Crystal, Space group, experiment, Theory, Result
GaTeBr, Pnnm, GaTeBr (phase not stated): density = 4.83 g/cm³, r2SCAN+rVV10, density 4.98 g/cm3; energy relative to competing phases -48 meV/atom; cohesive energy 3.01 eV atom⁻¹
Bi2Gd5Ba2Te5, I4/mmm, -, r2SCAN meta-GGA, density 7.30 g/cm3; energy relative to competing phases 82 meV/atom; cohesive energy 4.39 eV atom⁻¹; density of states at the Fermi energy 0.45 per eV per atom
Mg2Bi2Sr6Te5, R-3m, -, r2SCAN+rVV10, density 5.11 g/cm3; energy relative to competing phases 1 meV/atom; cohesive energy 3.79 eV atom⁻¹
NaAgAl2O4, Pc, -, HSE06 hybrid DFT, calculated minimum direct band gap 3.85 eV; calculated band gap in the presence of spin-orbit coupling 3.24 eV
tantalum pentoxide(100) surface, Pnma, -, r2SCAN meta-GGA, "molecular H2 adsorption energy (DFT, r2SCAN) -0.14 eV"
NiCoMnGe, P4/nmm, "NiCoMnGe (alloy, Fm-3m): saturation moment per atom = 1.025 μB (5 K, magnetisation isotherm to 50 kOe)", r2SCAN meta-GGA, magnetization M 1.30 μB per atom
ordered Co3Ge0.5Si0.5, I4_1/amd, -, r2SCAN meta-GGA, magnetization M 1.10 μB per atom
W16Zr7BiO64, R3, -, r2SCAN meta-GGA, formation energy -2.56 eV atom⁻¹